Simulation summary

With r²SCAN, we obtain for Ni9AuSn2 (No. 123) (remark: doubtful) a formation energy of -0.03 eV per atom. Calculations on Tl2GeSe3 (No. 2) (biaxially strained by -1.5% in the (001) plane) with r²SCAN yield a lattice constant a of 6.889 Å, a lattice constant b of 6.962 Å, a lattice constant c of 8.914 Å, a density of 6.664 g/cm³, a mean distance to the nearest neighbour of 2.610 Å and a shortest distance from Ge to its first shell of neighbours of 2.316 Å. Experiment gives Tl2GeSe3 (P-1) a = 6.925, b = 6.934, c = 8.771 Å (X-ray diffraction, on the paper's own axes). Experiment gives unstrained Tl2GeSe3 (triclinic, P-1) a density of 6.81 g/cm³ (X-ray density). Calculations on C14H18Ag2Cl4N2 (No. 12) (biaxially strained by -1.5% in the (001) plane) with HSE06+D3 yield a calculated band gap of 1.47 eV. With PBEsol, we obtain for TaSnSe2 (No. 194) an elastic constant C33 of 175.9 GPa, an elastic constant C44 of 7.36 GPa and a Poisson's ratio (Hill average) of 0.332. With r2SCAN+D3(BJ), we obtain for BiSbTe3 (No. 12) a volume of 33.9 Å³ per atom. Calculations on Y3AgO (P4/mbm) with PBEsol yield a bulk modulus of 89 GPa. With PBEsol, we obtain for Tl2CuMnCl6 (C2/m) (spins parallel) a calculated band gap of 0.00 eV. Calculations on Mg2BeCd2HgSe6 (No. 6) with r²SCAN yield a formation energy of -0.89 eV per atom.